- Co₃RuGeSi₃ [R3, No. 146]: PBEsol average volume per atom 11.5 Å³ per atom
- VCuO4 [Imma]: LDA average volume per atom 10.0 Å³ per atom
- GaAlAs₂ [Cm, No. 8]: PBEsol average volume per atom 23.0 Å³ per atom
- Ni₂PtMn [Pmmm, No. 47], -1% uniaxial strain along [001]: PET-OMat-S (machine-learned potential) average volume per atom 12.7 Å³ per atom
- Ti₂PbSrO₆ [P4/mmm, No. 123]: MACE-MPA-0+D3(BJ) (machine-learned potential) average volume per atom 12.2 Å³ per atom
- RuSi2 [Fm-3m]: optB88-vdW average volume per atom 15.5 Å³ per atom
- GeSi₂O₆ [C222, No. 21]: PBE+D3(BJ) average volume per atom 14.7 Å³ per atom
- MgZn3O4 [Cm]: PBE average volume per atom 12.3 Å³ per atom
- Sn₄Al₄Fe₄Sc [Fmm2, No. 42]: PBE average volume per atom 16.9 Å³ per atom
- P₂V₂O₇ [P2₁/c, No. 14]: PBE+U average volume per atom 11.6 Å³ per atom
- NbAs2 [C2/m]: PET-OMAD-S (machine-learned potential) average volume per atom 17.8 Å³ per atom; vs experimental value: volume 18.01 Å³/atom (295 K, diffraction)
- Al₂PAs [R3m, No. 160]: GFN1-xTB (tight binding) average volume per atom 21.5 Å³ per atom